Computed values

Within r2SCAN meta-GGA, GePd2Y (Pnma) is found to have a shear modulus G of 46 GPa and an E-modulus of 123 GPa. Within r2SCAN+U, CuCrF6 (R-3) is found to have a shear modulus G of 49 GPa and an E-modulus of 114 GPa. Within r2SCAN+rVV10, Bi2Ge3O9 (P63/m) is found to have a shear modulus G of 37 GPa and an E-modulus of 91 GPa. OReSc3 (C2/m) was studied in r2SCAN meta-GGA, where its shear modulus G equals 75 GPa and its E-modulus equals 188 GPa. Au2Ca5 (C2/c) was studied in r2SCAN+rVV10, where its shear modulus G equals 13 GPa and its E-modulus equals 34 GPa. As measured, O4RuSr2 (I4/mmm) has a shear modulus of 66.79 GPa (single crystal, 295 K). K2NiF4-type O4RuSr2 was studied in r2SCAN meta-GGA, where its shear modulus G equals 78 GPa and its E-modulus equals 199 GPa. Within r2SCAN+U, Cr5O12 (Pbcn) is found to have a shear modulus G of 51 GPa and an E-modulus of 122 GPa. Within r2SCAN meta-GGA, GeKNaO3 (Pna21) is found to have a shear modulus G of 27 GPa and an E-modulus of 68 GPa.